According to r²SCAN+U, ZnVBrCl3 (space group Pmc21) has a mean atomic volume of 25.0 Å³ per atom.
At the DFT-HSE06 level, AlH<sub>6</sub>La (space group R-3m) shows a mean atomic volume of 9.6 Å³ per atom.
According to r²SCAN+D4, Hg<sub>2</sub>IO (space group C2/m) has a mean atomic volume of 26.3 Å³ per atom. As measured, Hg2IO (C2/c) has a volume of 25.21 Å³/atom (diffraction).
At the DFT-PBE level, CdN<sub>3</sub>O<sub>6</sub>Rb (space group R3) shows a mean atomic volume of 15.2 Å³ per atom. Experiment gives it a volume of 14.11 Å³/atom (diffraction).
At the r²SCAN+rVV10 level, PScSe<sub>4</sub>Th<sub>2</sub> (space group C2/c) shows a mean atomic volume of 25.1 Å³ per atom.
According to DFT-PBE, HgSnSr<sub>2</sub> (space group Fm-3m) has a mean atomic volume of 33.3 Å³ per atom.
At the DFT-PBE level, zirconium dichloride (space group P6<sub>3</sub>/mmc) shows a mean atomic volume of 25.4 Å³ per atom. In the lab, ZrCl2 (R3m) shows a volume of 21.33 Å³/atom (diffraction).
At the optB86b-vdW level, HI<sub>2</sub>P (space group P-1) shows a mean atomic volume of 27.3 Å³ per atom.